formula & symmetry & case & method & remark & computed E_gap [eV] & observed \\
\hline
Pb2 S4 Si1 & P21/m & - & PBEsol & - & 1.66 & - \\
LaRu2Ge & Cmcm & - & vdW-DF-cx & - & 0.00 & - \\
As3 In4 N1 & P3m1 & - & HSE06 & - & 0.00 & - \\
Mn1 Ni3 & P63/mmc & - & r2SCAN & - & 0.00 & Mn1 Ni3 (ordered fcc, Pm-3m): band gap 0 eV (metallic, no gap) \\
C10H24P2O4 & C2/m & +2% axial strain along [001] at fixed cross-section & HSE06+D3(BJ) & - & 4.88 & - \\
BaCuPO4 & I-4 & - & r2SCAN0 & - & 4.13 & - \\
Ti3Pt2NiGe3 & P3m1 & - & HSEsol+SOC & - & 1.12 & - \\
Sb4AlP5 & I-4m2 & on the lattice of In4AlP5 & PBEsol & - & 0.00 & - \\
Co1 Ni2 Se4 & C2/m & biaxial ε_∥ = -0.5%, (010) plane & HSE06 & - & 0.00 & - \\
Ag2 Ba1 Ge1 Se2 Te2 & Fmm2 & - & r2SCAN & - & 0.37 & - \\
TaMoCo5Pt & P4/mmm & on the lattice of TaMoCo5Ni & MGGAC & - & 0.00 & - \\
F6 Fe1 Ga1 Rb1 & P312 & applied [0001]–[1-100] shear of +3.6% & PBE0 & doubtful: the cells may differ in a second way, such as a distortion that only some of them made, so their differences needn't come from the stated change & 4.35 & - \\
Pt1 Se6 Sn1 Ti1 & P3m1 & uniaxial [1-100] strain of -1% & r2SCAN+D3(BJ) & doubtful: the gap is so narrow that the bands may be crossed or inverted & 0.02 & - \\
MoSe2 & C2/m & at 1 GPa & HSE06 & - & 0.00 & MoSe2 (2H, P63/mmc) at ambient pressure: band gap 1.08 eV (300 K, photocurrent spectroscopy) \\
WC-type ZrTe & - & - & r2SCAN+D3(BJ)-ATM & - & 0.00 & - \\
antipolar orthorhombic ZrO2 & - & applied [010]–[001] shear of +4.5% & HSE06 & - & 5.38 & ZrO2 (phase not stated): band gap 5.8 eV (gate oxide) \\
Al2 Pt1 Ti1 & P21/m & - & HSE12s & - & 0.00 & - \\
Al3 B3 N3 P2 Sb1 & P31m & biaxial ε_∥ = +0.75%, (0001) plane & evGW0@PBEsol & - & 1.38 & - \\
Bi1 S3 Y4 & I4/mmm & - & HSEsol & - & 0.00 & - \\
paraelectric LiNbO3 & R-3c & - & HSE06 & - & 3.98 & LiNbO3 (trigonal, R3c): band gap 4.2 eV (single crystal) \\
wurtzite MnS & - & under 4.5 GPa & HSE06 & not the ground state; doubtful & 1.22 & - \\
Au1 Cd2 Ga1 S4 & I-42m & at the lattice parameters of AgCd2GaS4 & HSE06 & - & 1.41 & - \\
C30H20OTe & P-1 & - & rVV10 & - & 1.36 & - \\
MoN & I4/mmm & on the lattice of CrN & HSE06 & - & 0.00 & unstrained MoN (P63mc): band gap 0 eV (a metal, no gap) \\
Mo2Co5Rh & Amm2 & +3% biaxial strain in the (010) plane, other dimensions held & HSE06 & - & 0.00 & - \\
CsNa2As & Fm-3m & - & GW (G0W0@PBE) & - & 1.20 & - \\
Cu2 Hg1 Sn1 Te4 & Fmm2 & - & M06-2X & - & 2.86 & - \\
C4HP5 & P21/c & - & HSE06+D3(BJ) & doubtful: a missing or small moment may come from starting with too little spin, or none & 0.00 & - \\
O8 P1 Sc2 V1 & I-4m2 & under 1.5 GPa & HSE06 & - & 4.54 & ScV0.5P0.5O4 (alloy, I41/amd) at ambient pressure: band gap 3.46 eV (295 K, diffuse reflectance) \\
Ag2 P1 Rb1 S4 & I-42m & - & HSE06@PBE & - & 2.33 & - \\
Al3 Ru2 & I4/mmm & under 2.5 GPa & HSE06 & - & 0.00 & - \\
Pb2Zn2SeTe3 & P-4m2 & on the lattice of Cd2Zn2SeTe3 & PBEsol0 & - & 0.99 & - \\